{"compound": "ZrTiO4 (zirconium titanate)", "space_group": "#5", "system": "biaxial ε∥ = +1.5%, (001) plane", "method": "r2SCAN", "lowest zone-centre optic mode frequency (negative when imaginary) [cm-1]": 134.1}
{"compound": "CuAu2AsSe4", "space_group": "I-42m", "method": "PBEsol", "ΔHf [eV atom⁻¹]": 0.04}
{"compound": "rock-salt baria", "space_group": "#225", "system": "ε_biax = +2.4% in the (001) plane, all other strains zero", "experiment": "unstrained BaO (Fm-3m): highest zone-centre phonon 146 cm⁻¹ (infrared TO mode)", "method": "PBEsol", "remark": "without LO-TO splitting", "top zone-centre optical mode [cm-1]": 98}
{"compound": "Ag2CdSnTe4", "space_group": "I-42m", "method": "r2SCAN", "lattice constant a [Å]": 6.458, "lattice constant c [Å]": 13.03, "density [g/cm³]": 5.850, "mean nearest-neighbour (NN) spacing [Å]": 2.792}
{"compound": "BaMg2O3", "space_group": "#71", "system": "biaxial ε∥ = +0.8%, (100) plane", "method": "PBE0", "calculated lowest direct bandgap [eV]": 5.599}
{"compound": "Ge4Si2Ti3", "space_group": "#21", "method": "HSE06", "calculated bandgap [eV]": 0.00}
{"compound": "In3Ti", "space_group": "#139", "method": "HSE12s", "V/N [Å^3/atom]": 20.9}
{"compound": "BaK2MgP2", "space_group": "#115", "method": "r2SCAN", "V/N [Å^3/atom]": 32.6}